compound, symmetry, system, theory, remark, mean atomic volume [Å^3/atom], measured
Zr4RuGa, P4/mcc, -, DFT-PBEsol, -, 19.7, -
HfSn4Se10, P-3m1, -1.5% [1-100] uniaxial strain, HSE06+D3, -, 26.2, -
Cd3Zn2STe4, Cm, at 1 GPa, Stillinger-Weber (force field), -, 29.1, -
Mg2Au5P2, P4/mmm, -, MS-B86bl, -, 17.6, -
Fe2Ru9Au, P4/mmm, -, DFT-r2SCAN, doubtful, 13.7, -
Cd4HgS4Te, Cm, biaxially strained by +0.8% in the (001) plane, SevenNet-0+D3(BJ) (machine-learned potential), -, 27.1, -
Pt6GaSn, Fm-3m, at 9 GPa, DFT-PBEsol, -, 14.9, -
In3Ga4SbAs6, Cm, biaxially strained by +1% in the (001) plane, DFT-r2SCAN, -, 26.3, -
InNi4, Immm, spins antiparallel between neighbouring (110) planes, DFT-PBEsol, -, 12.1, -
U2N3I3, Pm, -, r²SCAN+rVV10, -, 22.9, -
cubic germanium(II) telluride, Fm-3m, at 2 GPa, r²SCAN+SOC, -, 25.8, GeTe (Fm-3m) at ambient pressure: volume 26.81 Å³/atom (diffraction)
ilmenite-type zinc metasilicate, -, +2.4% [0001] uniaxial strain, DFT-HSE06, -, 9.2, unstrained ZnSiO3 (C2/c): volume 11.05 Å³/atom (diffraction)
Ca2CdPt4Ge3, P-4m2, -, DFT (LDA), -, 18.6, -
SiC2N4, Pn-3m, -, PBEsol+D3(BJ), -, 21.1, -
C16H11ClO, P1, -, SevenNet-l3i5+D3(BJ) (machine-learned potential), -, 9.8, "volume 10.22 Å³/atom (100 K, diffraction)"
Ge2SiN4, I-42d, +2% [001] uniaxial strain, DFT-r2SCAN, -, 10.7, -
BaIr2Tl5, Immm, at 3 GPa, DFT-PBEsol, -, 24.1, -
CaCr4Au, P21/m, -, DFT-PBE, -, 16.4, -
C10H10CuN2S8, P-1, -, r²SCAN+D3(BJ), -, 12.8, -
Ta5In3, Cmmm, -, DFT-r2SCAN, -, 19.0, -
CsHBr2, I4/mcm, -, WC, -, 33.2, -
Cs4KCuO2S, P4/mmm, -, SCAN+rVV10, -, 33.0, -
ZrAgIn, P-62m, -, DFT-PBEsol, -, 19.8, -
Pb3SnS4, Cmmm, at 3 GPa, PET-OMat-S (machine-learned potential), -, 25.2, -